Experiment gives SnCdCu2Se4 (I-42m) a band gap of 0.96 eV (tetragonal).
Task: estimate the DFT-HSE06 result for stannite SnCdCu2Se4.
Answer: calculated band gap 0.6 eV

When BiAgSe2 (P-3m1) at ambient pressure is measured, the band gap is 0.6 eV (at an unstated temperature).
Q: What does M11 give for rhombohedral BiAgSe2 (3 GPa)?
A: The calculated band gap is 4.8 eV.

Task: estimate the DD-RSH-CAM result for tetragonal CsHBr2 (I4/mcm, no. 140) (lattice fixed to that of TlHBr2).
Answer: calculated band gap 7.7 eV

As measured, unstrained SiO2 (phase not stated) has a band gap of 9.0 eV (indirect).
Q: What does DFT-HSE06 give for orthorhombic tridymite (SiO2) (C2221) (+2% uniaxial strain along [100], other dimensions held)?
A: The calculated band gap is 7.4 eV.

Q: What does DFT-HSE06 give for Au3AlSbAs (P21/m)?
A: The calculated band gap is 0.0 eV.

Task: estimate the DFT-HSE06 result for LuNiF5 (C2/c).
Answer: calculated band gap 6.1 eV

Q: What does DFT-PBEsol give for C13H11Br2N2Sb (Cm) (-1% biaxial strain in the (001) plane)?
A: The calculated band gap is 1.9 eV.

Q: What does DFT-r2SCAN give for monoclinic Sn2Cu2Rb3Cs (Pm, no. 6) (under biaxial strain of +0.5% in the (010) plane)?
A: The calculated band gap is 0.0 eV.

Q: What does DSH give for monoclinic InAg3P2O8 (C2/m, no. 12) (under biaxial strain of +3% in the (001) plane)?
A: The calculated band gap is 4.2 eV.

Q: What does HSE06+D3(BJ) give for monoclinic ZrV3S3Se5 (Cm, no. 8)?
A: The calculated band gap is 0.0 eV.

Task: estimate the DFT-HSE06 result for rhombohedral BiBaO3 (-1% uniaxial strain parallel to [0001]).
Answer: calculated band gap 1.0 eV

Task: estimate the WC result for rhombohedral InScNa2Cl6 (R3, no. 146) (R3 site ordering, fraction of unlike pairs = 100%).
Answer: calculated band gap 2.6 eV